First-principles data

According to r2SCAN meta-GGA, Ca₃Au₄ (#148) has a net magnetic moment of 0.00 μB/atom. According to DFT (PBEsol), Th₃PtCd₅ (#189) has a net magnetic moment of 0.00 μB/atom. According to r²SCAN+U, K₂NiF₅ (#19) (remark: the magnetic order is undecided) has a net magnetic moment of 0.00 μB/atom. At the r2SCAN meta-GGA level, ScHfN₂ (#141) shows a net magnetic moment of 0.00 μB/atom. According to r²SCAN+rVV10, BaSiS3 (Pnma) has a net magnetic moment of 0.00 μB/atom. At the r2SCAN meta-GGA level, ZrTi₂Sb (#131) shows a net magnetic moment of 0.00 μB/atom. At the DFT (PBEsol) level, BaPdBi (#198) shows a net magnetic moment of 0.00 μB/atom. At the DFT (PBE) level, Zr₄CON₂ (#47) shows a net magnetic moment of 0.00 μB/atom. According to r2SCAN meta-GGA, Al₆Si₄Sb (#167) has a net magnetic moment of 0.00 μB/atom. At the r2SCAN meta-GGA level, Ca₂Mg₇Hg₂ (#72) shows a net magnetic moment of 0.00 μB/atom. At the r2SCAN meta-GGA level, KZrO₂ (#166) shows a net magnetic moment of 0.00 μB/atom. At the r2SCAN meta-GGA level, Sr₆CaH₁₂Br₂ (#174) shows a net magnetic moment of 0.00 μB/atom. According to r2SCAN meta-GGA, Pd₂InAl (#225) has a net magnetic moment of 0.00 μB/atom. According to HSE06 hybrid DFT, Ra₂ZnF₆ (#225) has a net magnetic moment of 0.00 μB/atom. At the r2SCAN meta-GGA level, YbMg(CO₃)₂ (#148) shows a net magnetic moment of 0.00 μB/atom. According to rev-vdW-DF2, Bi2Ti2Po2S3 (P-6m2) has a net magnetic moment of 0.00 μB/atom. According to r2SCAN meta-GGA, IrBiAs (#14) has a net magnetic moment of 0.00 μB/atom. At the r²SCAN+rVV10 level, MnAsO4 (I41md) shows a net magnetic moment of 0.66 μB/atom. At the r²SCAN+rVV10 level, K₆ZnS₄ (#186) shows a net magnetic moment of 0.00 μB/atom. According to DFT (PBEsol), CdIn₃Sb₄ (#215) has a net magnetic moment of 0.00 μB/atom. According to r²SCAN+rVV10, Li₃TaO₄ (#12) has a net magnetic moment of 0.00 μB/atom. According to optB86b-vdW, AlPS₄ (#16) has a net magnetic moment of 0.00 μB/atom. According to r²SCAN+rVV10, InMoS2 (P-6m2) has a net magnetic moment of 0.00 μB/atom. At the optB86b-vdW level, Ba₃O(OH)₄ (#164) shows a net magnetic moment of 0.00 μB/atom. At the r2SCAN meta-GGA level, Ba₂GaSi₃ (#156) shows a net magnetic moment of 0.00 μB/atom. At the r2SCAN meta-GGA level, cubic Laves phase HoAl₂ (remark: 4f moments left out) shows a net magnetic moment of 0.00 μB/atom. Measurements on HoAl2 (Fd-3m) find a saturation moment per atom of 3.06 μB (single crystal, 4.2 K, magnetization). At the r²SCAN+rVV10 level, NiTe₂ (#15) shows a net magnetic moment of 0.00 μB/atom. At the r2SCAN meta-GGA level, SrCu₂As₄ (#139) shows a net magnetic moment of 0.00 μB/atom. According to r2SCAN meta-GGA, AcPtAu (#187) has a net magnetic moment of 0.00 μB/atom. According to DFT (PBEsol), YIr₂Al (#166) has a net magnetic moment of 0.00 μB/atom. At the r2SCAN meta-GGA level, Ti₂Sb (#139) shows a net magnetic moment of 0.00 μB/atom. According to r2SCAN meta-GGA, CdInGa₃ (#107) has a net magnetic moment of 0.00 μB/atom.